Computed values

At the vdW-DF-cx level, Mn substituting for Ti in Heusler TiRu2Al (Fm-3m) (1 in 8) (remark: doubtful) shows a density of states within about 0.4 eV of the Fermi level of 0.685 states/eV per atom and a spin polarisation near the Fermi level of 0.93 %.
According to MACE-MPA-0 (machine-learned potential), a neutral vacancy on the Al sublattice (VAl) (site 4 of 4) in ordered AlAs0.75Sb0.25 (Cm, no. 8) (+1.2% biaxial strain in the (10-10) plane of the ordered structure, 32-atom supercell, referenced to the pure elements) has a defect formation energy of 2.38 eV.
According to DFT-HSE06, a neutral vacancy on the W sublattice (VW) in a sheet of WS2 (36-atom simulation cell) has a theoretical widest gap near the Fermi level of 0.956 eV and a theoretical gap between filled and empty levels of 0.787 eV.
According to AM05, the NiAs-type MgTe (10-10) surface (P63/mmc, no. 194) (7.3 Å thick) has a theoretical band gap of 1.57 eV. Experimentally, bulk MgTe (F-43m) has a band gap of 3.5 eV (quoted in the Experimental column of Table 1).
According to DFT-HSE06, TiRuTe (F-43m, no. 216) has a theoretical band gap of 1.69 eV.
According to HSE06@PBE, the InI (010) surface (Cmcm, no. 63) (6.2 Å thick) has an ionization potential of 5.19 eV.
According to RPBE, the FeB-type TiSi (001) surface (9.9 Å thick) has a theoretical band gap of 0.00 eV. In the lab, bulk TiSi (Pnma) shows a band gap of 0 eV (metallic, no gap).
According to DFT (LDA), Ta substituting for Sc (TaSc) in CsCl-type ScAl (sublattice concentration 1/16) has a density of states within about 0.4 eV of the Fermi level of 0.592 states/eV per atom.
At the HSE06@PBE level, hawleyite (CdS) shows a theoretical band gap of 2.05 eV. Experiment gives it a band gap of 2.4 eV (sphalerite).
According to rigid-ion Morse (force field), ZnSnO3 (R32, no. 155) has a bulk modulus of 160 GPa.
According to r2SCAN+rVV10, a sheet of WSSe (Cm) (1 layer) has a mean electron mass of 0.31 electron masses.
At the PET-MAD-S 1.6 (machine-learned potential) level, the (001) surface of MgAl (Fd-3m) (8.5 Å film) shows a surface energy of 0.89 J/m².
At the DFT-PBE level, Ag substituting for Pd (AgPd) in PdPtTe2 (Pmmm, no. 47) (12.5% Ag-doped) shows a density of states within about 0.4 eV of the Fermi level of 0.238 states/eV per atom.
According to PET-OMat-S (machine-learned potential), the Zr4CrN5 (010) surface (Immm, no. 71) (9.0 Å thick) has a surface energy of 0.99 J/m².
According to DFT-PBE, a nanosheet of SiGe5As3P3 has an energy of mixing from Ge2AsP and Si2AsP as such sheets of 5.299 meV/atom.
According to PBE+D4, the EuGe2-type CaSi2 (11-20) surface (P-3m1, no. 164) (3.9 Å thick) has a work function of 4.27 eV.